Computed values

## spinel MgGa$_{2}$O$_{4}$
PBE+D3(BJ) results
remark: doubtful: it includes the strain energy of another functional's geometry
E − E(Imma): -21.08 meV atom⁻¹

## defect chalcopyrite ZnIn$_{2}$Se$_{4}$
PET-OMAD-S (machine-learned potential) results
bulk elastic modulus: 33 GPa

## Ga$_{4}$N$_{3}$P (space group P3m1, No. 156)
DFT (PBEsol) results
E$_{f}$: -0.38 eV/atom

## LiCuCl$_{2}$ (space group R-3m, No. 166), at 12 GPa
HSE06 hybrid DFT results
computed band-gap energy: 4.80 eV

## ordered NaTa$_{0.5}$Nb$_{0.5}$O$_{3}$ (space group R3, No. 146)
DFT-LDA results
average electron effective mass: 0.62 m0

## NaHTi$_{2}$O$_{5}$ (space group Cm, No. 8)
r2SCAN meta-GGA results
remark: doubtful: it includes the strain energy of another functional's geometry
E$_{f}$: -2.62 eV/atom

## Mo2Se3Te (space group P3m1), +1.5% biaxial strain in the (0001) plane, other dimensions held
r2SCAN meta-GGA results
directionally averaged hole effective mass (harmonic mean): 0.961 m0

## SrH$_{4}$O$_{3}$ (space group Pmc2$_{1}$, No. 26), +0.8% biaxial strain in the (100) plane
PET-OMat-S+D3(BJ) (machine-learned potential) results
strain energy per atom: 0.250 meV atom⁻¹
mean in-plane stress (negative in compression): 0.561 GPa

## TiCo$_{2}$Al (space group P4/mmm, No. 123)
DFT (PBE) results
density of electronic states g(E) within roughly 0.2 eV on either side of the Fermi level: 0.568 states/eV per atom
⟨v$_{F}$⟩: 2.975 10⁵ m/s
spin polarization P close to the Fermi level: 31.90 %
largest local spin magnetic moment μ$_{spin}$: 0.469 Bohr magnetons
expt.: TiCo2Al (Fm-3m): ordered moment 0.35 μB (for Co)

## Ta$_{5}$MoN$_{6}$ (space group P-6m2, No. 187), -1.2% biaxial strain in the (0001) plane
r2SCAN meta-GGA results
density of electronic states g(E) within roughly 0.4 eV on either side of the Fermi level: 0.173 states/eV per atom
strain energy per atom: 8.256 meV atom⁻¹
mean in-plane stress (negative in compression): -9.948 GPa

## Zr$_{2}$Ti$_{2}$Hf$_{3}$Si$_{5}$ (space group C2, No. 5), at 6 GPa
r2SCAN meta-GGA results
cell volume per atom: 16.9 Å³/atom

## Ga$_{2}$AlN$_{3}$ (space group P3m1, No. 156), P3m1 order with 17% unlike pairs
DFT (PBE) results
remark: doubtful: it includes the strain energy of another functional's geometry
E$_{f}$: -0.76 eV/atom

## ordered TiSi$_{0.75}$Ge$_{0.25}$ (space group Fmmm, No. 69)
PET-MAD-S 1.6 (machine-learned potential) results
cell volume per atom: 14.8 Å³/atom

## ordered ZnS$_{0.5}$Se$_{0.5}$ (space group I2$_{1}$2$_{1}$2$_{1}$, No. 24)
Stillinger-Weber (force field) results
configurational energy relative to the ordered P-4m2 structure containing 33% unlike pairs: 0.715 meV atom⁻¹

## Hf2SSe3 (space group P3m1), -0.5% biaxial strain in the (0001) plane
PBE+D3(BJ) results
a: 3.673 angstrom
unit cell dimension c: 12.04 angstrom
calculated density: 7.388 g/cm3
average distance from each atom to its closest neighbor: 2.623 angstrom
d$_{min}$(Hf–first shell): 2.541 angstrom
longest Hf–neighbour distance in the first coordination sphere: 2.674 angstrom

## ordered Ga$_{0.5}$Al$_{0.5}$P (space group P-4m2, No. 115), +1.5% uniaxial strain along [100]
WC results
strain energy per atom: 1.841 meV atom⁻¹
uniaxial stress (tension positive): 1.920 GPa

## CoNi (space group P6$_{3}$/mmc, No. 194), on the lattice of CoCu
WC results
magnetization M: 1.19 Bohr magnetons per atom
expt.: unstrained CoNi (alloy, Fm-3m): saturation moment per atom 1.235 μB (magnetic induction)

## cubic ZrO2 (space group Fm-3m)
WC results
computed band-gap energy: 3.34 eV
expt.: band gap 5.8 eV (cubic fluorite, indirect)

## MoVS$_{4}$ (space group P-6m2, No. 187)
WC results
magnetization M: 0.09 Bohr magnetons per atom

## 4H-SiC, +2% biaxial strain in the (11-20) plane
MACE-MPA-0 (machine-learned potential) results
strain energy per atom: 13.34 meV atom⁻¹
mean in-plane stress (negative in compression): 9.864 GPa

## ordered In$_{0.25}$Al$_{0.75}$P$_{0.5}$As$_{0.5}$ (space group R3m, No. 160), -2.25% biaxial strain in the (0001) plane, other dimensions held
DFT (PBEsol) results
average distance from each atom to its closest neighbor: 2.386 angstrom
d$_{min}$(As–first shell): 2.415 angstrom
longest As–neighbour distance in the first coordination sphere: 2.594 angstrom

## HfO2 (space group P42/nmc), at 9 GPa
PET-OMat-S+D3(BJ) (machine-learned potential) results
cell volume per atom: 10.6 Å³/atom
expt.: HfO2 (P21/c) at ambient pressure: volume 11.53 Å³/atom (diffraction)

## Al$_{2}$NP (space group P3m1, No. 156)
optB88-vdW results
cell volume per atom: 15.3 Å³/atom

## Co2RhPt (space group P3m1)
optB88-vdW results
remark: doubtful: it includes the strain energy of another functional's geometry
E$_{f}$: 0.07 eV/atom

## WFe (space group Cmmm), +1% uniaxial strain along [001]
revPBE results
magnetization M: 0.00 Bohr magnetons per atom

## Cu$_{2}$Hg$_{2}$N (space group P4/mmm, No. 123)
DFT (PBEsol) results
remark: doubtful: it relaxed to a cell whose proportions differ from the given one's by over 8%
density of electronic states g(E) within roughly 0.2 eV on either side of the Fermi level: 0.308 states/eV per atom

## ZrTi2Zn2Sn2 (space group Fmmm), -1% biaxial strain in the (010) plane
DFT (PBE) results
strain energy per atom: 3.139 meV atom⁻¹
mean in-plane stress (negative in compression): -2.526 GPa

## InGaO2, sheet
DFT (PBEsol) results
average distance from each atom to its closest neighbor: 2.026 angstrom
thickness excluding van der Waals radii: 4.223 angstrom
a: 3.227 angstrom
average distance from the O site to its 3 nearest neighbors: 2.026 angstrom

## TiGeSi2O8 (space group P3m1), at 5 GPa
rSCAN results
cell volume per atom: 18.7 Å³/atom

## HfMoN2 (space group P-3m1), -2% biaxial strain in the (10-10) plane
DFT (PBE) results
unit cell dimension c: 5.679 angstrom
calculated density: 11.70 g/cm3
average distance from each atom to its closest neighbor: 2.209 angstrom
d$_{min}$(N–first shell): 2.200 angstrom
longest N–neighbour distance in the first coordination sphere: 2.242 angstrom
perpendicular strain ε$_{⊥}$ along the (10-10) normal: 1.512 %

## Na2BaMgP2O8 (space group P-3), -0.75% biaxial strain in the (0001) plane
DFT (PBE) results
cell volume per atom: 12.4 Å³/atom
expt.: unstrained Na2BaMgP2O8 (P-3): volume 12.17 Å³/atom (diffraction)

## ZrSn$_{3}$S$_{8}$ (space group R-3m, No. 166), +1.6% uniaxial strain along [0001]
r2SCAN+D3(BJ)-ATM results
remark: without LO-TO splitting
highest Γ-point phonon frequency: 333 cm⁻¹